Simulation summary

| Crystal | Symmetry | Case | Functional | Remark | Result | experiment |
|---|---|---|---|---|---|---|
| Sr5TaSb3O15 | P3m1 | - | DFT-r2SCAN | - | CBM effective mass 0.43 m₀ | - |
| Ti5WRu4 | P4/mmm | - | DFT-r2SCAN | - | formation energy -0.67 eV per atom | - |
| Sr3V2O8 | C2 | (001) in-plane biaxial strain of +1.6% | DFT-PBEsol | - | V/N 14.2 Å^3/atom | unstrained Sr3V2O8 (R-3m): volume = 14.10 Å³/atom (diffraction) |
| Ag3VSSe3 | R3m | - | DFT-HSE06 | - | B0 20 GPa | - |
| Au5Sn | P2/m | - | HSE12 | doubtful | density of states within about 0.2 eV of the Fermi energy 0.252 states/eV per atom | - |
| Mg4Ag2Au4InPb | P2/m | - | DFT-HSE06 | - | theoretical VBM–CBM gap 0.00 eV | - |
| Cr2Rh3 | I4/mmm | shear strain of +2.25% between the [110] and [001] directions | DFT-PBEsol | - | theoretical VBM–CBM gap 0.00 eV | - |
| Hf2V2SiGe | I4mm | - | DFT-PBEsol | - | V/N 15.9 Å^3/atom | - |
| Ti6C | P-31m | - | DFT-r2SCAN | - | ρ 4.488 g/cm3; mean nearest-neighbor separation 2.104 Å; cell length a 5.147 Å; c 4.826 Å; mean distance between the Ti site and its first-shell neighbors 2.104 Å | - |
| Li3BiO4 | I-43m | on the lattice of Li3NbO4 | DFT-HSE06 | - | mean nearest-neighbor separation 1.925 Å; mean Bi-site bond distance (CN = 3) 1.974 Å | - |
| CuAuSn8 | C222 | (010) in-plane biaxial strain of +1.6% | optB86b-vdW | - | density of states within about 0.2 eV of the Fermi energy 0.475 states/eV per atom | - |
| B1 LiCl | - | - | DFT (LDA) | - | V/N 15.3 Å^3/atom | volume = 17.00 Å³/atom (diffraction) |
| CuAg2VS3Se | Cm | - | DFT-PBEsol | - | mean Cu-site bond distance (CN = 4) 2.278 Å | - |
| MgZnSe2 | P3m1 | +1.5% strain applied along the [0001] axis | DFT-r2SCAN | - | CBM effective mass 0.16 m₀ | - |
| NiCo2HfO6 | R3 | +2.4% biaxial strain in the (0001) plane, other dimensions held | DFT-r2SCAN | - | max. atomic spin moment ms 2.808 μ_B; energy difference ΔE with respect to the unstrained lattice 16.86 meV/atom; average in-plane stress (tensile positive) 10.68 GPa | - |
| C6H4BCl3N2Se | C2/m | at 4.5 GPa | HISS | doubtful | hole eff. mass (directional harmonic avg.) 1.536 m₀ | - |
| YAg2Ga2 | I4/mmm | - | PET-OMat-S (machine-learned potential) | - | V/N 20.0 Å^3/atom | - |
| BaLaFeSnO6 | Pc | no spin | DFT-HSE06 | - | theoretical VBM–CBM gap 0.00 eV | - |
| MgCdS2 | P3m1 | (10-10) in-plane biaxial strain of +1% | DFT-HSE06 | - | CBM effective mass 0.22 m₀ | - |
| Sr2NiTeO6 | I4/m | - | DFT-PBEsol | not the ground state | max. atomic spin moment ms 1.539 μ_B | - |
| CrAu4 | I4/m | - | MACE-MPA-0 (machine-learned potential) | - | V/N 17.6 Å^3/atom | - |
| PbS | Cmcm | at 2 GPa | r2SCAN+rVV10 | - | V/N 24.8 Å^3/atom | PbS (Fm-3m) at ambient pressure: volume = 26.15 Å³/atom (diffraction) |
| Mn3FeCoGe3 | P6_322 | - | MS-B86bl | doubtful: it includes the strain energy of another functional's geometry | formation energy -0.18 eV per atom | - |
| Pt3FePdNi3 | P4mm | - | DFT-HSE06 | doubtful: it includes the strain energy of another functional's geometry | formation energy -0.29 eV per atom | - |